## SrB2O4 (P21/c), at 300 K
r2SCAN results
phonon frequency at 50% of cumulative κ_lat (grain size 100 nm): 109 1/cm
phonon frequency at 90% of cumulative κ_lat (grain size 100 nm): 517 1/cm

## ordered SnSe0.5S1.5 (Cm, no. 8)
r2SCAN results
remark: signs depend on the cell's orientation
second-order NLO tensor element d32: -6.73 pm/V
second-order NLO tensor element d11: -4.72 pm/V
second-order NLO tensor element d13: -3.20 pm/V
second-order NLO tensor element d33: 0.86 pm/V
second-order NLO tensor element d31: -0.13 pm/V
second-order NLO tensor element d12: -0.06 pm/V

## Ba2Sb2O2Se3 (C2/m)
r²SCAN+rVV10 results
dNN(Sb–O): 1.95 Å
dNN(Ba–O): 2.61 Å
dNN(Sb–Se): 2.84 Å

## Mn2VS4 (P-1)
r2SCAN results
average on-site force constant of Mn: 131 N/m
average on-site force constant of V: 127 N/m
average on-site force constant of S: 129 N/m

## IrSbS (Pca21)
r2SCAN results
atomic volume: 18.7 Å³ per atom
expt.: volume 18.23 Å³/atom (diffraction)

## ZnAuF5 (P-1, no. 2), p-type conduction
HSE06+SOC results
maximum PF/τ at 300 K: 16 ×10¹⁰ W/(m K² s)
maximum PF/τ at 600 K: 30 ×10¹⁰ W/(m K² s)
maximum PF/τ at 900 K: 35 ×10¹⁰ W/(m K² s)

## K2MgB4N4H20 (I4_1/a, no. 88), electron transport
r²SCAN+SOC results
Seebeck coefficient (1e+18 cm⁻³ doping, 600 K): -591 μV K⁻¹
Seebeck coefficient (1e+19 cm⁻³ doping, 600 K): -393 μV K⁻¹
Seebeck coefficient (1e+20 cm⁻³ doping, 600 K): -203 μV K⁻¹
Seebeck coefficient (1e+21 cm⁻³ doping, 600 K): -44 μV K⁻¹

## CaAu2(SO4)4 (C2/m, no. 12)
r2SCAN results
average Ca vibrational frequency ωav: 170 1/cm
average Au vibrational frequency ωav: 149 1/cm
average S vibrational frequency ωav: 669 1/cm
average O vibrational frequency ωav: 528 1/cm